| compound | space group | measured | method | remark | result |
|---|---|---|---|---|---|
| tetragonal CaAg2Se4 | I4_1/a | - | TM | doubtful: the average over energy may be far from the value at the Fermi level itself, and can even change the other way | density of states within about 0.4 eV of the Fermi level 0.324 states/eV per atom |
| LiCuGa2Se3S | P1 | - | r2SCAN meta-GGA | - | hole mass (harmonic mean over directions) 0.529 m_e; highest zone-centre vibration of the computed cell 396.9 cm⁻¹; energy of mixing from LiCuGa2Se4 and LiCuGa2S4 in the I-4 structure 3.356 meV/atom |
| LaPb2 | I41/amd | LaPb2 (phase not stated): formation enthalpy = -180.8 kJ/mol (direct isoperibol calorimetry) | DFT-LDA | - | energy of formation -0.43 eV per atom |
| rhombohedral CdCN2 | R-3m | volume = 13.10 Å³/atom (diffraction) | AM05 | - | volume 13.2 Å³ per atom |